First-principles data

Q: What does HSE06 hybrid DFT give for a neutral Cu vacancy in Cu6NbO8 (Fm-3m) (30-atom cell)?
A: The N(E) within ~0.4 eV of E_F is 0.276 states/eV per atom.

Q: What does HSE06 hybrid DFT give for a neutral sulfur vacancy (VS) in Sc₄As₃S (Cmmm) (32 atoms per supercell, pure elements as reference) (remark: doubtful: it includes the strain energy of another functional's geometry)?
A: The formation energy is 4.6 eV.

Q: What does r2SCAN meta-GGA give for Na substituting for Ti in TiPd2 (I4/mmm) (1 in 9)?
A: The energy of substitution is 2.7 eV.

Task: estimate the vdW-DF3-opt1 result for Br substituting for I in a sheet of La2GeI2 (1 in 14) (remark: doubtful: the result may have an error that comes from the set-up or the analysis).
Answer: E_vac − E_CBM 4.6 eV

Q: What does HSE06 hybrid DFT give for a neutral scandium-on-iridium antisite (ScIr) in IrFe₃Sc₂ (R-3m) (24 atoms per supercell, pure elements as reference) (remark: doubtful: it includes the strain energy of another functional's geometry)?
A: The formation energy is 4.5 eV.

Task: estimate the DFT (PBEsol) result for the GaPd₂Ba (11-20) surface (R-3m) (4.4 Å thin film).
Answer: surface energy γ 1.0 J/m2

Q: What does vdW-DF give for nickel germanate (Ni₂GeO₄) (Fd-3m)?
A: The calculated largest spacing between adjacent energy levels near the Fermi level is 0.904 eV and the calculated gap between the highest occupied and lowest unoccupied levels is 0.904 eV.

Task: estimate the DFT (PBEsol) result for the CdLiCsO₂ (010) surface (P-1) (5.6 Å thin film).
Answer: ionization potential (IP) 3.8 eV

Task: estimate the r2SCAN meta-GGA result for cobalt substituting for iron (CoFe) (next to 7 Al and 3 Fe) in Al₇Fe₅La (C2) (1-in-10 replacement).
Answer: N(E) within ~0.4 eV of E_F 0.492 states/eV per atom, spin polarization near the Fermi level -33.75 %, total spin moment per cell 21.66 μ_B and maximum local spin moment 2.804 μ_B

Task: estimate the DD-r²SCANH+SOC result for lead substituting for selenium (PbSe) (site 2 of 2) in selenium dioxide (SeO₂) (Pmc2₁) (dopant: Pb, 6.25%) (remark: doubtful).
Answer: calculated largest spacing between adjacent energy levels near the Fermi level 2.815 eV

Task: estimate the HISS result for the (010) surface of CdZnSeTe (Cc) (12.9 Å film).
Answer: ionization potential (IP) 6.2 eV

Q: What does DFT (PBEsol) give for Cs2CeCl6 (Fm-3m)?
A: The cell volume per atom is 33 Å^3/atom.
Measurements on Cs2CeCl6 (P-3m1) find a volume of 32.48 Å³/atom (diffraction).